{"formula": "V2CuGa", "sg": "P21/m", "case": "(010) surface, 7.8 Å film", "xc": "GGA-PBEsol", "electron work function [eV]": 4.10}
{"formula": "NbWGe4 (110)", "sg": "C2/m", "case": "12.4 Å thick", "xc": "r²SCAN", "electron work function [eV]": 4.90}
{"formula": "Fr4AuBr3", "sg": "Cmmm", "case": "copper-for-gold substitution, 1-in-4 replacement", "xc": "HSE", "calculated width of the largest electronic gap close to E_F [eV]": 2.671, "calculated energy gap between occupied and unoccupied states [eV]": 2.671}
{"formula": "NaLiTe", "sg": "Pnma", "xc": "r²SCAN", "mean atomic volume [Å³ per atom]": 24.4, "expt.": "volume = 25.07 Å³/atom (diffraction)"}
{"formula": "Sr3Cu4Al2", "sg": "C2/m", "xc": "PET-OMat-S (machine-learned potential)", "remark": "without LO-TO splitting", "ω_max(Γ) [cm^-1]": 287}
{"formula": "AgAuCl4", "case": "2D sheet", "xc": "r2SCAN+SOC", "EA [eV]": 5.85}
{"formula": "WMoSSe3", "sg": "P2/m", "xc": "MS1", "remark": "doubtful", "effective mass of electrons [m0]": 0.62}
{"formula": "β-MoGe2", "case": "lutetium-for-molybdenum substitution, 1-in-9 replacement", "xc": "rev-vdW-DF2", "N(E) within ~0.4 eV of E_F [states/eV per atom]": 0.299}
{"formula": "La2ZnVO6 (11-20)", "sg": "R-3", "case": "5.6 Å thick", "xc": "LDA", "net magnetization [Bohr magnetons per atom]": 0.10}
{"formula": "Hf3Ti2S2Se8", "sg": "C2/m", "xc": "r2SCAN+D3(BJ)", "avg. interlayer spacing [Å]": 6.102}
{"formula": "Cd3HgZn2S6", "sg": "P3m1", "case": "nitrogen-for-sulfur substitution (site 5 of 6), 1-in-18 replacement", "xc": "HSE", "remark": "doubtful", "total spin moment m_s of the cell [μ_B]": 0.000, "maximum site-projected spin moment [μ_B]": 0.000}
{"formula": "Ti5Cu3", "sg": "P4/mmm", "case": "magnesium-for-titanium substitution (site 2 of 3), 1-in-20 replacement", "xc": "r²SCAN", "substitution energy [eV]": 0.99}